When W4Se7Te (P3m1) (-4.5% biaxial strain in the (0001) plane, other dimensions held) is calculated with PBE0@PBE, the theoretical minimum direct band gap is 2.049 eV.
When rock-salt RbBr (Fm-3m) (ε_[001] = -3%, uniaxial) is calculated with PBE+D3(BJ), the atomic volume is 39.3 A^3/atom. As measured, unstrained RbBr (Fm-3m) has a volume of 40.65 Å³/atom (diffraction).
We ran LDA on Na2GeO3 (Cmc21) and found that its electron effective mass m* is 0.41 m0.
When tetragonal AlFe2V (I4/mmm) (constrained to the MnFe2Al lattice) is calculated with GGA-PBEsol, the G_H is 157.7 GPa, the modulus of elasticity (Hill average) is 394.5 GPa, the stiffness matrix element C11 is 472.2 GPa, the stiffness matrix element C12 is 161.1 GPa, the stiffness matrix element C13 is 155.5 GPa and the stiffness matrix element C33 is 481.7 GPa.
When NaLiS2 (P63/mmc) is calculated with WC (remark: without LO-TO splitting), the maximum zone-center phonon frequency (no LO-TO splitting) is 464 cm^-1.
When rhombohedral ZnCoOTe (R3m) is calculated with GGA-PBE, the density of electronic states g(E) within roughly 0.2 eV on either side of the Fermi level is 0.530 states/eV per atom and the mean Fermi velocity ⟨v_F⟩ is 2.261 10⁵ m/s.
We ran GGA-PBE on Ti6PtPd (P4/mmm) and found that its theoretical density is 7.554 g/cm³, its avg. NN distance r_NN is 2.751 Å, its a-axis lattice constant is 4.455 Å, its c-axis lattice parameter is 6.521 Å and its ⟨d_NN⟩ (Ti site, 14-fold coordination) is 2.943 Å.
We ran LDA on trigonal Pd3Pt2Ge2Si3 (P3m1) (at 10 GPa) and found that its density of electronic states g(E) within roughly 0.2 eV on either side of the Fermi level is 0.393 states/eV per atom.